DFT-PBEsol gives Y2TiIn2 (space group Immm) a volume per atom of 25 Å3/atom. PET-OMat-S (machine-learned potential) gives ZnSnBi2 (space group I-42d) (-1.5% uniaxial strain along [001]) a volume per atom of 36 Å3/atom. DFT-PBEsol predicts that Nb8Ag (space group I4/mmm) (+0.5% biaxial strain in the (001) plane) has a volume per atom of 18 Å3/atom. DFT-r2SCAN predicts that Si5C (space group P3m1) has a volume per atom of 17 Å3/atom. PET-OMAD-S (machine-learned potential) gives Ti2AlC MAX phase (space group P6_3/mmc) a volume per atom of 14 Å3/atom. DFT-PBEsol gives In5GaAs3PSb2 (space group P1) a volume per atom of 29 Å3/atom. DFT-HSE06 predicts that 3R-LaCuO2 (+2% uniaxial strain along [11-20]) has a volume per atom of 18 Å3/atom. Experiment gives unstrained LaCuO2 (R-3m) a volume of 18.10 Å³/atom (diffraction). r2SCAN+rVV10 gives PdPtNiSi3 (space group R3m) a volume per atom of 15 Å3/atom. PET-OMat-S (machine-learned potential) gives In4PAsSb2 (space group Pmm2) a volume per atom of 32 Å3/atom. r2SCAN+D4 gives Cd2Zn3S2Se3 (space group R3m) (+2% biaxial strain in the (11-20) plane) a volume per atom of 24 Å3/atom. SOGGA predicts that WRuIr2 (space group I4/mmm) has a volume per atom of 14 Å3/atom. MACE-MPA-0 (machine-learned potential) predicts that KGaH2 (space group Cmcm) has a volume per atom of 19 Å3/atom. DFT-HSE06 gives Sr3CoO6 (space group C2/m) a volume per atom of 14 Å3/atom. DFT-PBEsol predicts that NbIr2 (space group I4/mmm) has a volume per atom of 16 Å3/atom. PET-OMat-S (machine-learned potential) predicts that Sn3C2Si3 (space group P3m1) has a volume per atom of 19 Å3/atom. DFT-HSE06 predicts that Ca2FeCo3Si2P2 (space group C2) (-2.4% biaxial strain in the (001) plane) has a volume per atom of 14 Å3/atom.